InAl2N3 (P3m1); r²SCAN; atomic volume 12 Å^3/atom
Sr3V2O8 (R-3m), -1.2% biaxial strain in the (0001) plane; PET-OMAD-S+D3(BJ) (machine-learned potential); atomic volume 13 Å^3/atom; vs lab value: unstrained Sr3V2O8 (R-3m): volume = 14.10 Å³/atom (diffraction)
Ag2O (P42/mnm); HSE; atomic volume 16 Å^3/atom; vs lab value: Ag2O (Pn-3m): volume = 17.50 Å³/atom (diffraction)
Mg2ZnCdTe4 (Pm), +2.4% biaxial strain in the (001) plane; AM05; atomic volume 34 Å^3/atom
Sc3GaO6 (Cmc21), at 12 GPa; CHGNet 0.3.0+D3(BJ) (machine-learned potential); atomic volume 10 Å^3/atom
Na2ThP2 (P-3m1), +3% uniaxial strain along [0001]; LDA+SOC; atomic volume 24 Å^3/atom
HfSiC2 (Pmn21); PET-OMAD-S (machine-learned potential); atomic volume 11 Å^3/atom
BeZnSe2 (Pmc21); PET-OMAD-S+D3(BJ) (machine-learned potential); atomic volume 19 Å^3/atom
YNiCuSi2 (I-4m2); TM; atomic volume 15 Å^3/atom
CoPt (Pmma); r2SCAN+rVV10 (remark: not the ground state); atomic volume 13 Å^3/atom; vs lab value: CoPt (P4/mmm): volume = 13.34 Å³/atom (diffraction)
La3N2S (C2/m); HSE; atomic volume 21 Å^3/atom
HfTi2C (Cmmm); DFT-LDA; atomic volume 15 Å^3/atom
TiMo2 (Cmcm); GGA-PBEsol; atomic volume 15 Å^3/atom
IrRhCdGa (F-43m); OFR2; atomic volume 15 Å^3/atom
CsRbSb2STe3 (P1); GGA-PBEsol; atomic volume 40 Å^3/atom
Pd4Pt2Ge3 (Amm2); BEEF-vdW; atomic volume 16 Å^3/atom
WRuN (C2/m); r2SCAN+SOC; atomic volume 11 Å^3/atom
BaSr2CaPt (P4/mmm); AM05; atomic volume 42 Å^3/atom
Mg3HgO4 (P3m1); rMS-RPBEl; atomic volume 14 Å^3/atom
TiMoSe4 (P-6m2); DFT-LDA; atomic volume 20 Å^3/atom
CaNbP2 (R-3m); PET-OMAD-S (machine-learned potential); atomic volume 19 Å^3/atom
In2Ga3P5 (I-4m2); PET-MAD-S 1.6+D3(BJ) (machine-learned potential); atomic volume 22 Å^3/atom
TaRuCo (P63/mmc), at 6 GPa; r2SCAN+rVV10; atomic volume 13 Å^3/atom
Ag2MnZrSe4 (Fmm2); r²SCAN; atomic volume 27 Å^3/atom
RuPt (P4/mmm); vdW-DF-cx; atomic volume 14 Å^3/atom
MgPt2Al (I4/mmm); HSE; atomic volume 15 Å^3/atom
wurtzite-derived Zn2PN3, +2% biaxial strain in the (010) plane; r²SCAN; atomic volume 11 Å^3/atom
anatase (titanium dioxide); DFT-LDA; atomic volume 11 Å^3/atom; vs lab value: volume = 11.17 Å³/atom (diffraction)
CsAgO2 (Pmmm); r²SCAN; atomic volume 20 Å^3/atom
Sb2Se2Te (R3m), +1.2% uniaxial strain along [1-100]; HSE06+D3(BJ); atomic volume 27 Å^3/atom; vs lab value: unstrained Sb2Se2Te (R3m): volume = 28.79 Å³/atom (diffraction)
Sr2FeCuO6 (R-3); r²SCAN (remark: doubtful); atomic volume 11 Å^3/atom
TiZrO4 (Pmc21); MACE-MPA-0+D3(BJ) (machine-learned potential); atomic volume 18 Å^3/atom